Relaxed structures from a DFT study of As on In's site in InSb (F-43m)

They can include metastable forms and reference structures, such as a clean host or a free molecule. Learned potentials proposed many of the starting structures, and made any amorphous part.

A periodic cell (AsIn26Sb27, charge -1, net moment 1 μB), relaxed in r2SCAN+rVV10 with forces of up to 0.17 eV/Å left:
54
Lattice="9.7811 0 -9.7811 0 9.7811 -9.7811 9.7811 9.7811 0" pbc="T T T"
In 16.266 16.334 -19.472
Sb 11.363 11.312 -18.021
Sb 14.626 14.611 -17.925
Sb 17.759 18.034 -17.796
In 13.064 9.802 -16.294
In 19.443 16.368 -16.29
In 16.298 13.055 -16.25
Sb 11.389 8.174 -14.69
Sb 8.107 11.435 -14.661
Sb 11.398 14.586 -14.717
Sb 14.633 17.878 -14.661
Sb 14.735 11.364 -14.606
Sb 17.954 14.644 -14.607
In 9.878 16.332 -13.066
In 6.522 6.504 -13.021
In 13.041 6.579 -13.042
In 9.776 9.813 -13.048
In 19.509 12.946 -12.952
In 13.088 13.052 -13.04
In 16.45 9.836 -12.885
Sb 11.6 18.003 -11.576
Sb 11.4 4.907 -11.451
Sb 8.15 8.169 -11.416
Sb 14.68 8.179 -11.387
Sb 11.406 11.447 -11.414
Sb 4.937 11.462 -11.442
Sb 14.747 14.614 -11.374
Sb 8.175 14.792 -11.385
Sb 18.246 11.192 -11.097
In 13.087 16.342 -9.873
In 9.768 6.506 -9.791
In 6.532 9.814 -9.78
In 13.025 9.803 -9.77
In 16.382 12.91 -9.812
In 9.777 13.091 -9.787
As 0.273 9.29 -9.552
Sb 8.116 4.889 -8.168
Sb 11.391 8.149 -8.159
Sb 4.901 8.167 -8.165
Sb 11.344 14.842 -8.214
Sb 8.153 11.456 -8.145
Sb 14.593 11.495 -8.139
In 9.74 3.202 -6.591
In 3.185 3.424 -6.581
In 13.003 6.488 -6.535
In 6.541 6.561 -6.513
In 9.785 9.803 -6.521
In 16.131 9.852 -6.436
Sb 4.885 4.94 -4.896
Sb 8.177 8.175 -4.865
Sb 11.399 11.507 -4.948
In 3.339 0.126 -3.394
In 6.566 3.369 -3.243
In 3.22 3.241 -0.048
